We ran r²SCAN on Y$_2$Co$_5$As$_2$ [P4/mmm, tetragonal] and found that its N(E) within ~0.2 eV of E$_F$ is 0.576 states/eV per atom, its spin polarization around the Fermi energy is -52.09 % and its largest on-site spin moment is 1.766 μ_B.

When Ga$_6$PAs$_5$ [R3, rhombohedral] is calculated with PBE0, the optical absorption threshold at 10 per micron is 3.344 eV, the spectral reflectance at 589 nm is 28.82 %, the optical constant n at 589 nm is 3.318, the optical extinction coefficient at a wavelength of 589 nm is 0.006, the optical constant n at 193 nm is 2.644 and the optical extinction coefficient at a wavelength of 193 nm is 2.959.

We ran r²SCAN on Mg$_3$In$_2$Si$_3$ [Immm, orthorhombic] and found that its volume per atom is 19.8 Å^3/atom.

When AuS$_2$Br [C222$_1$, orthorhombic] is calculated with rev-vdW-DF2 (remark: doubtful), the m$_h$* (harmonic average over directions) is 1.689 m_0.

We ran HSE06 on Ba2SiO4 [P21/m] and found that its calculated min. direct gap is 6.052 eV.

We ran HSE06 on TaIn$_2$ [P6$_2$22, hexagonal] (using the TaSn$_2$ cell parameters) and found that its N(E) within ~0.2 eV of E$_F$ is 0.484 states/eV per atom.

When HfTiCr$_4$ [Pmma, orthorhombic] (under uniaxial strain of -3% in the [100] direction) is calculated with PET-OMat-S (machine-learned potential), the elastic strain energy is 7.236 meV per atom and the axial stress under uniaxial loading (tensile positive) is -5.588 GPa.

We ran HSE06 on Ru2Co8Ni [C2/m] and found that its N(E) within ~0.4 eV of E$_F$ is 0.357 states/eV per atom, its spin polarization around the Fermi energy is -30.34 % and its largest on-site spin moment is 2.154 μ_B.

We ran HISS on TiNbPd$_8$ [P4/m, tetragonal] (2 GPa) and found that its N(E) within ~0.2 eV of E$_F$ is 0.590 states/eV per atom.

We ran PBEsol on CsCuGeF$_6$ [P312, trigonal] and found that its lowest zone-center optical phonon frequency (negative if imaginary) is -53.76 1/cm.

We ran RPA@PBEsol on Nb$_6$IrCo [I4/mmm, tetragonal] (remark: doubtful: it includes the strain energy of another functional's geometry) and found that its E$_f$ is -0.15 eV atom⁻¹.

We ran PET-MAD-S 1.6 (machine-learned potential) on NaZnP [P-6m2] and found that its bulk modulus K is 43 GPa.

We ran r2SCANh on MgCdHg2Se4 [P3m1] (-2% biaxial strain in the (0001) plane) and found that its calculated min. direct gap is 0.566 eV.

When AgAlS$_2$ (silver aluminum sulfide) [Pna2$_1$, orthorhombic] is calculated with MACE-MPA-0 (machine-learned potential), the E$_f$ is -0.77 eV atom⁻¹.

When NpMn$_2$ [Fd-3m, cubic] is calculated with PBEsol (remark: doubtful: the run may have ended in a false, metastable or unconverged electronic or spin state), the volume per atom is 13.2 Å^3/atom.

As measured, unstrained Ag3P11 (Cm) has a volume of 20.31 Å³/atom (diffraction). We ran PBEsol on Ag$_3$P$_{11}$ [Cm, monoclinic] (-1.5% equibiaxial strain in (001)) and found that its volume per atom is 19.5 Å^3/atom.

When Ti$_2$Bi [I4/mmm, tetragonal] is calculated with r²SCAN, the N(E) within ~0.2 eV of E$_F$ is 1.045 states/eV per atom.

When W$_6$NiGa [Pm-3, cubic] is calculated with HSE06, the calculated band-gap energy is 0.00 eV.

We ran PBEsol+SOC on ScFeGe [I4/mmm, tetragonal] (AFM stacking of FM (001) layers) and found that its total magnetic moment per atom is 0.00 μB/atom.

When HgAsP [C2] (-1.2% uniaxial strain along [010]) is calculated with HSE06, the N(E) within ~0.2 eV of E$_F$ is 0.230 states/eV per atom.

We ran PBEsol on NaInAsH [P6$_3$mc, hexagonal] and found that its m$_h$* (harmonic average over directions) is 0.528 m_0, its shear modulus (VRH average) is 19.36 GPa, its VRH Young's modulus is 47.78 GPa, its single-crystal elastic constant C11 is 79.25 GPa and its single-crystal elastic constant C12 is 26.75 GPa.

When MnIrCoPb [F-43m, cubic] is calculated with PBEsol, the single-crystal elastic constant C12 is 169.6 GPa, the single-crystal elastic constant C44 is 78.53 GPa, the largest on-site spin moment is 3.515 μ_B, the polycrystalline Poisson's ratio ν (Hill average) is 0.379, the polycrystalline longitudinal sound velocity is 4.196 km s⁻¹ and the polycrystalline transverse sound velocity is 1.852 km s⁻¹.

When Fe2Pt [P-3m1] (at 5 GPa) is calculated with r2SCAN-L, the total magnetic moment per atom is 2.09 μB/atom.

We ran r2SCAN+rVV10 on Sn$_2$SeTe [Cm, monoclinic] (under uniaxial strain of +1% in the [100] direction) and found that its longest Te bond length in the first coordination shell is 3.368 Å and its strain averaged over the two transverse directions is -0.118 %.

When TaW$_3$ [Immm, orthorhombic] (+3% equibiaxial strain in (100)) is calculated with LAK, the N(E) within ~0.2 eV of E$_F$ is 0.391 states/eV per atom and the average v$_F$ is 6.896 10⁵ m/s.

We ran PBEsol on Mg$_3$CdHf$_4$Co$_6$ [Pm, monoclinic] and found that its E$_f$ is -0.06 eV atom⁻¹.

Experiment gives Dy2BiO2 (ThCr2Si2 type, I4/mmm) at ambient pressure a band gap of 0 eV (a metal, no gap). We ran HSE06 on Dy$_2$BiO$_2$ [I4/mmm, tetragonal] (2.5 GPa) and found that its calculated band-gap energy is 0.00 eV.

When BaAg$_2$ [Cmmm, orthorhombic] is calculated with r2SCAN+rVV10, the E$_f$ is -0.26 eV atom⁻¹.

We ran PBEsol on Sr$_4$PBr$_5$ [C2/m, monoclinic] and found that its average electron effective mass is 0.50 m_0.

When Ca$_2$PtAu [Amm2, orthorhombic] is calculated with HSE06 (remark: without LO-TO splitting), the maximum zone-center phonon frequency (no LO-TO splitting) is 205 1/cm.

We ran PBEsol on PtCo3Al4 [P4/mmm] (+1.5% uniaxial strain along [110]) and found that its N(E) within ~0.2 eV of E$_F$ is 0.385 states/eV per atom, its elastic strain energy is 2.201 meV per atom and its axial stress under uniaxial loading (tensile positive) is 3.766 GPa.

We ran MS2 on W$_2$Nb$_2$CN [P3m1, trigonal] and found that its calculated band-gap energy is 0.00 eV.